First-principles data

With HSE06, we obtain for LiAsSe2 (space group C2/m) (initial structure: P-1) a theoretical E_gap of 0.24 eV. Measurements on LiAsSe2 (Cc) find an optical gap of 1.06 eV (at an unstated temperature).